Simulation summary

Within r2SCAN, TaNb3Au8 intermetallic [Immm] is found to have a formation energy of -0.1 eV per atom.

Within r2SCAN, AlIn4N4As [R3m] (-1.2% uniaxial strain parallel to [0001]) is found to have a uniaxial stress, positive in tension of -2.518 GPa.

Within r2SCAN, CeK3P2S8 [P2_1/c] is found to have a volume of 27 Å³ per atom. Experiment gives it a volume of 26.32 Å³/atom (diffraction).

Within r2SCAN, La3AsOS2 [C2/m] is found to have a formation energy of -2.5 eV per atom.

Ru2Cu4Al5In3 intermetallic [C2] was studied in PBEsol, where its formation energy equals -0.1 eV per atom.

Within PBEsol, CoPt2Pd5 intermetallic [I4/mmm] (spins antiparallel between neighbouring (001) planes) is found to have a volume of 14 Å³ per atom.

Within PBEsol, Cs2SI2Br4 [I4/mmm] is found to have a lowest optical phonon at the zone centre (negative if imaginary) of 32.02 cm⁻¹.

LaVMnP2 (lanthanum vanadium manganese phosphide) [I-4m2] was studied in PBEsol, where its magnetic moment equals 0.2 μB per atom.

PbGd2NiO5 (lead gadolinium nickel oxide) [Immm] was studied in PBEsol, where its density of states within about 0.2 eV of the Fermi level equals 0.225 states/eV per atom, its spin polarisation near the Fermi level equals -47.43 % and its largest spin moment on one atom equals 6.767 μB.

Within r²SCAN+D3(BJ), P [Pm-3m] is found to have a density of states within about 0.2 eV of the Fermi level of 0.290 states/eV per atom and a mean Fermi velocity of 16.57 10⁵ m/s.

SnGe3Pb10 [R3m] was studied in PBEsol, where its density of states within about 0.4 eV of the Fermi level equals 0.291 states/eV per atom.

C4H10N2O4 [Pccn] (-2% biaxial strain in the (010) plane) was studied in r²SCAN+D3(BJ), where its volume equals 8 Å³ per atom. In the lab, unstrained C4H10N2O4 (Pccn) shows a volume of 8.60 Å³/atom (293 K, diffraction).

Within HSEsol+SOC, Ca3MgO (calcium magnesium oxide) [Pm-3m] is found to have a theoretical band gap of 0.0 eV.

MoCo4Ga3 intermetallic [P4/mmm] was studied in WC, where its volume equals 12 Å³ per atom.

AmBr2 (americium bromide) [P2_1/c] was studied in PBEsol, where its elastic Debye temperature equals 126.6 K.

Within LDA, TiMoCo6 intermetallic [Fm-3m] is found to have a formation energy of -0.3 eV per atom.

Within HSE06, Cs2MgCdAg2S4 [C222] is found to have a theoretical band gap of 3.3 eV.

CaCdNb4O12 [C2/m] (-0.5% uniaxial strain along [010]) was studied in r2SCAN, where its volume equals 13 Å³ per atom.

Within GFN1-xTB (tight binding), Nb5Se4 (niobium selenide) [I4/m] ((110) biaxial strain, ε∥ = +3%, ε⊥ = 0) is found to have a density of states within about 0.2 eV of the Fermi level of 1.800 states/eV per atom.

Within HSE06, CdPbSeTe [P2/m] is found to have a theoretical smallest direct gap of 0.520 eV.

Within PBEsol, Pb3MgS4 (lead magnesium sulfide) [Cmmm] (remark: without LO-TO splitting) is found to have a highest zone-center phonon of 260 cm⁻¹.

Within PBEsol, In3Ga2As5 (indium gallium arsenide) [C2] (+2.4% (100) biaxial strain) is found to have a volume of 27 Å³ per atom.

K2AgCoCl6 [P-3m1] was studied in B3LYP, where its theoretical smallest direct gap equals 2.854 eV.

Ag4InSn2Sb (silver indium tin antimonide) [I4/mmm] was studied in LDA, where its density of states within about 0.2 eV of the Fermi level equals 0.448 states/eV per atom.

Within r2SCAN, NiCo4 intermetallic [I4/mmm] is found to have a magnetic moment of 1.6 μB per atom.

Within PBEsol, Y8Se3 (yttrium selenide) [R-3m] is found to have a formation energy of -0.9 eV per atom.

Within DD-PBE0, C4H12Si [Pnma] (pressurized to 8 GPa) is found to have a theoretical band gap of 9.4 eV.

HfZr5GaSb2 (hafnium zirconium gallium antimonide) [Amm2] (-1% (001) biaxial strain) was studied in HSE06, where its volume equals 21 Å³ per atom.

AuIn [Pnma] (+3.6% uniaxial strain along [100]) was studied in r2SCAN, where its lattice constant a equals 7.103 Å, its lattice constant b equals 3.831 Å, its lattice constant c equals 6.273 Å, its density equals 12.13 g/cm³, its mean distance to the nearest neighbour equals 2.816 Å and its shortest distance from Au to its first shell of neighbours equals 2.816 Å.

Within vdW-DF3-opt2, WMo15 intermetallic [Pm-3m] is found to have a theoretical band gap of 0.0 eV.

Ag2InBiI6 (silver indium bismuth iodide) [R3] (with the lattice vectors of K2InBiI6) was studied in mBEEF, where its electron effective mass equals 0.51 electron masses.

NaHgSe [C2/m] (+1% uniaxial strain along [001]) was studied in HSE06, where its theoretical band gap equals 2.0 eV.